Computed values

Within GGA-PBEsol, SrSi2 in P6/mmm is found to have an atomic volume of 22 A^3/atom. Experimentally, SrSi2 (P4132) has a volume of 23.26 Å³/atom (diffraction).
Within GGA-PBEsol, AlB2-type HfB2 in P6/mmm (-2.4% uniaxial strain along [0001], other dimensions held) is found to have a calculated energy gap of 0.0 eV. As measured, unstrained HfB2 (P6/mmm) has a band gap of 0 eV (a metal, no gap).
NbTaC$_{2}$ in P4/mmm, tetragonal was studied in vdW-DF-cx, where its atomic volume equals 11 A^3/atom.
IrRu in P4/mmm, tetragonal was studied in PET-OMAD-S (machine-learned potential), where its G$_{Hill}$ equals 255.1 GPa, its Hill-averaged Young's modulus equals 613.9 GPa, its maximum phonon frequency at Γ (simulation cell) equals 194.5 cm⁻¹, its mixing energy relative to Ir and Ru in the Fm$\bar{3}$m structure equals -62.77 meV atom⁻¹, its Hill-averaged Poisson ratio equals 0.203 and its v$_{L}$ (polycrystal) equals 6.206 km s⁻¹.